First-principles data

r2SCAN+D3(BJ) run on Ga2PSb (space group R3m), on the lattice of In2PSb finished: density of states within about 0.2 eV of the Fermi level = 0.060 states/eV per atom
MS2 run on RuCuAl₂ (space group No. 123) finished: density of states within about 0.2 eV of the Fermi level = 0.290 states/eV per atom, mean Fermi velocity = 6.741 10⁵ m/s
GGA-PBE run on NbSe₂, 2D sheet finished: density of states within about 0.2 eV of the Fermi level = 0.913 states/eV per atom
GGA-PBEsol run on GaAlCO (space group No. 156), +3.6% [0001] uniaxial strain finished: density of states within about 0.2 eV of the Fermi level = 0.092 states/eV per atom, energy relative to the unstrained cell = 3.244 meV/atom, uniaxial stress, positive in tension = 2.542 GPa
GGA-PBEsol run on CSi3 (space group P3m1), +1.2% uniaxial strain along [0001] finished: density of states within about 0.2 eV of the Fermi level = 0.264 states/eV per atom, mean Fermi velocity = 6.190 10⁵ m/s, uniaxial stress, positive in tension = 2.158 GPa
GGA-PBEsol run on MnCoNi (space group No. 156), +1.5% (0001) biaxial strain finished: density of states within about 0.2 eV of the Fermi level = 1.501 states/eV per atom, mean Fermi velocity = 2.576 10⁵ m/s, spin polarisation near the Fermi level = 3.51 %, largest spin moment on one atom = 0.881 μB, mean in-plane stress, positive in tension = 8.041 GPa
GGA-PBEsol run on Co₂PtPd₅ (space group No. 123) finished: density of states within about 0.2 eV of the Fermi level = 1.504 states/eV per atom, spin polarisation near the Fermi level = -59.75 %, largest spin moment on one atom = 1.996 μB
DFT-LDA run on WPBr (space group No. 187) finished: density of states within about 0.2 eV of the Fermi level = 0.807 states/eV per atom
r2SCAN meta-GGA run on Al2MnNi (space group P4/mmm), -4.5% biaxial strain in the (100) plane finished: density of states within about 0.2 eV of the Fermi level = 0.396 states/eV per atom, mean Fermi velocity = 5.366 10⁵ m/s, spin polarisation near the Fermi level = -11.10 %, largest spin moment on one atom = 2.757 μB
r2SCAN meta-GGA run on ZrCl₃ (space group No. 193) (remark: doubtful) finished: density of states within about 0.2 eV of the Fermi level = 0.279 states/eV per atom
GGA-PBEsol run on MnO₂ (space group No. 58) finished: density of states within about 0.2 eV of the Fermi level = 0.235 states/eV per atom, largest spin moment on one atom = 2.424 μB; vs experiment: MnO2 (rutile, P42/mnm): ordered moment = 2.34 μB (for Mn, neutron scattering)
GGA-PBE run on MnCo₄Ni₃ (space group No. 115), +2% [001] uniaxial strain, lateral dimensions fixed finished: density of states within about 0.2 eV of the Fermi level = 1.053 states/eV per atom, spin polarisation near the Fermi level = -57.17 %, largest spin moment on one atom = 3.057 μB, energy relative to the unstrained cell = 3.035 meV/atom, uniaxial stress, positive in tension = 5.172 GPa
GGA-PBEsol run on Fe₂S₃ (space group No. 167), +3% [0001] uniaxial strain, lateral dimensions fixed (remark: doubtful) finished: density of states within about 0.2 eV of the Fermi level = 0.480 states/eV per atom
GGA-PBE run on Ba₂ZrTiSe₆ (space group No. 25) (remark: doubtful) finished: density of states within about 0.2 eV of the Fermi level = 0.110 states/eV per atom
PW91 run on AlB2-type HfB2 (space group P6/mmm), +0.8% biaxial strain in the (0001) plane finished: density of states within about 0.2 eV of the Fermi level = 0.104 states/eV per atom, energy relative to the unstrained cell = 2.128 meV/atom, mean in-plane stress, positive in tension = 4.658 GPa
GGA-PBEsol run on CuGeO2 (space group Cmc21) (remark: doubtful: it relaxed to a cell whose proportions differ from the given one's by over 8%) finished: density of states within about 0.2 eV of the Fermi level = 0.313 states/eV per atom
DFT-LDA run on Ni₂H (space group No. 166), +1% [0001] uniaxial strain finished: density of states within about 0.2 eV of the Fermi level = 1.184 states/eV per atom, mean Fermi velocity = 2.127 10⁵ m/s, spin polarisation near the Fermi level = -43.14 %, largest spin moment on one atom = 0.186 μB
GGA-PBE run on TlInAsBr (space group No. 69) finished: density of states within about 0.2 eV of the Fermi level = 0.163 states/eV per atom
GGA-PBE run on HfVO4 (space group Cmmm), -1% uniaxial strain along [001] finished: density of states within about 0.2 eV of the Fermi level = 0.546 states/eV per atom, spin polarisation near the Fermi level = 100 %, largest spin moment on one atom = 1.030 μB, energy relative to the unstrained cell = 1.198 meV/atom, uniaxial stress, positive in tension = -2.867 GPa
GGA-PBE run on RuIr (space group No. 187) finished: density of states within about 0.2 eV of the Fermi level = 0.912 states/eV per atom, mean Fermi velocity = 5.438 10⁵ m/s
GGA-PBE run on AuNi₃ (space group No. 166), cell parameters taken from AuCu₃ finished: density of states within about 0.2 eV of the Fermi level = 1.492 states/eV per atom, mean Fermi velocity = 2.309 10⁵ m/s, spin polarisation near the Fermi level = -75.08 %, largest spin moment on one atom = 0.689 μB
revPBE run on Na₂Al₂SiSb (space group No. 99), cell parameters taken from Na₂Al₂SiGe (remark: doubtful) finished: density of states within about 0.2 eV of the Fermi level = 0.299 states/eV per atom
GGA-PBEsol run on YHfCoNi (space group Pmc21), +2.4% uniaxial strain along [100] finished: density of states within about 0.2 eV of the Fermi level = 0.706 states/eV per atom, energy relative to the unstrained cell = 1.664 meV/atom, uniaxial stress, positive in tension = 1.475 GPa
GGA-PBE run on InSbPAs (space group No. 25), cell parameters taken from InGaPAs finished: density of states within about 0.2 eV of the Fermi level = 0.474 states/eV per atom, mean Fermi velocity = 5.355 10⁵ m/s
GGA-PBEsol run on TaNb₂ZrN₄ (space group No. 160) finished: density of states within about 0.2 eV of the Fermi level = 0.423 states/eV per atom
GGA-PBE run on WMoRu6 (space group P-6m2), +2% biaxial strain in the (0001) plane finished: density of states within about 0.2 eV of the Fermi level = 1.035 states/eV per atom
GGA-PBE run on In₃O₄Cl (space group No. 123), cell parameters taken from Y₃O₄Cl (remark: doubtful) finished: density of states within about 0.2 eV of the Fermi level = 0.036 states/eV per atom
GGA-PBEsol run on Ba₂HfTiSe₆ (space group No. 164), +3% [0001] uniaxial strain finished: density of states within about 0.2 eV of the Fermi level = 0.261 states/eV per atom, energy relative to the unstrained cell = 6.039 meV/atom, uniaxial stress, positive in tension = 2.519 GPa
PBE+D3(BJ) run on LiMg₂Zn (space group No. 225), cell parameters taken from LiMg₂Hg finished: density of states within about 0.2 eV of the Fermi level = 0.260 states/eV per atom, mean Fermi velocity = 10.90 10⁵ m/s
GGA-PBE run on TiCoGe (space group No. 189) finished: density of states within about 0.2 eV of the Fermi level = 0.751 states/eV per atom, spin polarisation near the Fermi level = 14.37 %, largest spin moment on one atom = 0.251 μB
GGA-PBE run on WMo (space group No. 166) finished: density of states within about 0.2 eV of the Fermi level = 0.767 states/eV per atom, mean Fermi velocity = 6.706 10⁵ m/s
GGA-PBEsol run on Mo₃Si (space group No. 223), cell parameters taken from Cr₃Si (remark: doubtful) finished: density of states within about 0.2 eV of the Fermi level = 0.403 states/eV per atom